1. NaMgAu2In2 (P-3m1, #164): PET-MAD-S 1.6 (machine-learned potential) volume 21 Å³ per atom
2. Ti3MoSi2 (Fmm2, #42): MACE-MPA-0 (machine-learned potential) ΔHf -0.6 eV per atom
3. SrRhO6I (P312, #149): r²SCAN mass density 5.429 g/cm³, mean NN distance 1.991 Å, length of lattice vector a 5.209 Å, c-axis length 5.382 Å, average distance from the Sr site to its 6 nearest neighbors 2.514 Å
4. Mo2Ge (P4/nmm), on the lattice of Ti2Ge: HSE N(E) within ~0.2 eV of EF 0.580 states/eV per atom
5. Cd2SSe (I41/amd, #141), at 2 GPa: r²SCAN length of lattice vector a 5.530 Å, c-axis length 11.04 Å, mass density 6.608 g/cm³, mean NN distance 2.703 Å, average distance from the Cd site to its 6 nearest neighbors 2.764 Å
6. stannite Cu2CdGeSe4 (I-42m): GGA-PBEsol lowest zone-center optical phonon frequency (negative if imaginary) 44.16 cm^-1, mean phonon thermal conductivity κph at a temperature of 300 K 4.300 W/(m K), κ_lat ⊥ c at room temperature 4.416 W/(m K), c-axis lattice thermal conductivity at room temperature 4.068 W/(m K), κl,avg (300 K, no isotope scattering) 4.356 W/(m K)
7. CaMgS2 (P4/mmm, #123): DFT-LDA electron band mass 0.33 m_0
8. Te (P3121, #152), -1% uniaxial strain along [0001]: PET-OMat-S (machine-learned potential) volume 35 Å³ per atom [lab value: unstrained Te (P3221): volume = 33.77 Å³/atom (diffraction)]
9. LaGa2Ge2 (P-3m1, #164): DFT-LDA volume 22 Å³ per atom
10. Si5C (I-4m2): GFN1-xTB (tight binding) volume 18 Å³ per atom
11. zinc-blende CdS, +2% uniaxial strain along [001]: vdW-DF-cx E_strained − E_unstrained 0.745 meV atom⁻¹, σ (uniaxial, tension positive) 0.484 GPa
12. β-TaNO (P21/c, #14), +2% biaxial strain in the (001) plane: GGA-PBEsol lowest zone-center optical phonon frequency (negative if imaginary) 119.3 cm^-1, average ε∞ 8.871, mean long-wavelength refractive index 2.978
13. RuAuZnSn (F-43m, #216): HSE computed bandgap energy 0.0 eV
14. Cs2Li2SSe (P4mm, #99): GGA-PBEsol low-frequency dielectric constant 9
15. AgZn2AlTe4 (I-42m, #121): DFT-LDA (remark: doubtful) average ε∞ 9.474, mean long-wavelength refractive index 3.078
16. Cu2InAlO4 (C2/m, #12): GGA-PBEsol bulk modulus B0 153 GPa